DFT results

Task: estimate the HSE06+D3 result for cubic perovskite BaTiO3.
Answer: cell parameter a 3.942 Å
In experiments on BaTiO3 (Pm-3m), a = 4.009 Å (cubic, above 120 C transition).

Task: estimate the HSE06 result for NaCl-type TbN.
Answer: cell parameter a 4.921 Å
Experimentally, it has a = 4.933 Å (NaCl type).

Q: What does vdW-DF-cx give for Ti3O5(OH)2 in C2/m, No. 12?
A: The cell parameter a is 15.965 Å, the lattice constant b is 3.736 Å, the lattice constant c is 9.412 Å and the beta is 98.86 °.

Task: estimate the r2SCAN+rVV10 result for hexagonal Mn3Ge in P6_3/mmc, No. 194.
Answer: cell parameter a 5.315 Å and lattice constant c 4.382 Å
Measurements on it find a = 5.36, c = 4.32 Å (hexagonal DO19).

Q: What does rev-vdW-DF2 give for skutterudite CoP3?
A: The cell parameter a is 7.709 Å.
In experiments on it, a = 7.707 Å (skutterudite, 298 K).

Q: What does RPBE give for CsCl-type HfRh?
A: The cell parameter a is 3.297 Å.
When it is measured, a = 3.227 Å (diffraction).

Task: estimate the HSE06 result for La2O2(SO4) in C2/c, No. 15.
Answer: cell parameter a 14.401 Å, lattice constant b 4.288 Å, lattice constant c 8.391 Å and beta 107.09 °
When La2O2(SO4) (C2/c) is measured, a = 14.349, b = 4.285, c = 8.386 Å (powder, neutron and X-ray diffraction, on the paper's own axes).

Task: estimate the rVV10 result for A15 Mo3Al.
Answer: cell parameter a 5.001 Å
Measurements on Mo3Al (Pm-3n) find a = 4.95 Å (A15).

Q: What does r2SCANh give for LBO (LiB3O5)?
A: The cell parameter a is 8.364 Å, the lattice constant b is 7.330 Å and the lattice constant c is 5.176 Å.
In the lab, it shows a = 8.444, b = 7.378, c = 5.142 Å (293 K, diffraction, on the paper's own axes).

Q: What does LDA give for monoclinic Ga2S3 in Cc?
A: The cell parameter a is 10.929 Å, the lattice constant b is 6.293 Å, the lattice constant c is 6.935 Å and the beta is 121.04 °.
Experimentally, it has a = 11.127, b = 6.412, c = 7.038 Å (monoclinic alpha'-Ga2S3, 300 K, powder XRD, on the paper's own axes).

Q: What does HSE06 give for CsCl-type YMg?
A: The cell parameter a is 3.815 Å.
Experiment gives it a = 3.76 Å (CsCl type).

Q: What does r2SCAN+rVV10 give for A15 V3Sn in Pm-3n?
A: The cell parameter a is 5.006 Å.
Experiment gives V3Sn (Pm-3n) a = 4.96 Å (X-ray diffraction).

Q: What does PBEsol give for Li2GeO3 in Cmc2_1, No. 36?
A: The cell parameter a is 9.609 Å, the lattice constant b is 5.463 Å and the lattice constant c is 4.854 Å.
Experiment gives it a = 9.634, b = 5.481, c = 4.843 Å (diffraction, on the paper's own axes).

Task: estimate the rev-vdW-DF2 result for η′-Cu6Sn5.
Answer: cell parameter a 11.064 Å, lattice constant b 7.332 Å, lattice constant c 9.907 Å and beta 98.66 °
In experiments on it, a = 11.022, b = 7.282, c = 9.827 Å (on the paper's own axes).

Q: What does B3LYP give for CaTa4O11 in P6322?
A: The cell parameter a is 6.273 Å and the lattice constant c is 12.332 Å.
Experiment gives CaTa4O11 (P6322) a = 6.217, c = 12.271 Å (diffraction).

Task: estimate the BEEF-vdW result for tetragonal WSi2.
Answer: cell parameter a 3.222 Å and lattice constant c 7.858 Å
Experiment gives it a = 3.21, c = 7.88 Å (tetragonal).

Q: What does r2SCAN+D3 give for ZrS3 in P21/m?
A: The cell parameter a is 5.138 Å, the lattice constant b is 3.633 Å, the lattice constant c is 8.993 Å and the beta is 97.27 °.
As measured, it has a = 5.134, b = 3.636, c = 9.003 Å (powder XRD, on the paper's own axes).

Task: estimate the revPBE result for A15 Nb3Au.
Answer: cell parameter a 5.258 Å
As measured, it has a = 5.208 Å (diffraction).

Task: estimate the HSE06 result for 2H-MoSe2.
Answer: cell parameter a 3.282 Å and lattice constant c 14.598 Å
Measurements on MoSe2 (P63/mmc) find a = 3.288 Å (2H).

Task: estimate the MS2 result for HfB2O5 in P21/c.
Answer: cell parameter a 4.372 Å, lattice constant b 6.892 Å, lattice constant c 8.945 Å and beta 90.74 °
As measured, it has a = 4.385, b = 6.906, c = 8.976 Å (X-ray diffraction, on the paper's own axes).

Q: What does vdW-DF-cx give for chalcopyrite AgFeSe2 in I-42d?
A: The cell parameter a is 5.851 Å and the lattice constant c is 10.761 Å.

Q: What does r²SCAN give for Hf2Au in I4/mmm, No. 139?
A: The cell parameter a is 3.228 Å and the lattice constant c is 11.683 Å.
Experimentally, it has a = 3.231, c = 11.606 Å (X-ray powder diffraction).

Q: What does optB86b-vdW give for Sn4As3 in R-3m, No. 166?
A: The cell parameter a is 4.117 Å and the lattice constant c is 36.315 Å.
As measured, it has a = 4.09, c = 36.06 Å (laitakarite type).

Task: estimate the r2SCAN+D4 result for cubic double perovskite Ba2YbTaO6.
Answer: cell parameter a 8.384 Å
Experimentally, it has a = 8.39 Å (diffraction).

Task: estimate the PBE+D3 result for Li3Al2 in R-3m, No. 166.
Answer: cell parameter a 4.364 Å and lattice constant c 13.699 Å
Measurements on Li3Al2 (R-3m) find a = 4.482, c = 14.18 Å (powder X-ray diffraction).

Q: What does RPBE give for PdH in Fm-3m?
A: The cell parameter a is 4.164 Å.
Experiment gives it a = 4.09 Å (powder, 77 K).

Q: What does HSEsol give for CsCl-type LaAg?
A: The cell parameter a is 3.789 Å.
Experimentally, LaAg (Pm-3m) has a = 3.79 Å (CsCl type).

Task: estimate the vdW-DF-cx result for rock-salt EuTe in Fm-3m.
Answer: cell parameter a 6.415 Å
Experimentally, EuTe (Fm-3m) has a = 6.598 Å.

Q: What does BEEF-vdW give for Tl4CdI6 in P4/mnc, No. 128?
A: The cell parameter a is 9.701 Å and the lattice constant c is 10.054 Å.
In the lab, it shows a = 9.232, c = 9.601 Å (293 K, diffraction).

Q: What does revPBE give for delafossite CuInO2 in R-3m, No. 166?
A: The cell parameter a is 3.385 Å and the lattice constant c is 17.591 Å.
Experiment gives CuInO2 (R-3m) a = 3.292, c = 17.388 Å (delafossite).

Q: What does r²SCAN give for CrOCl in Pmmn, No. 59?
A: The cell parameter a is 3.192 Å, the lattice constant b is 3.861 Å and the lattice constant c is 8.024 Å.
Measurements on CrOCl (Pmmn) find a = 3.179 Å (on the paper's own axes).

Q: What does BLYP give for Cd4As2Br3 in Pa-3?
A: The cell parameter a is 13.296 Å.
In the lab, it shows a = 12.625 Å (150 K, diffraction).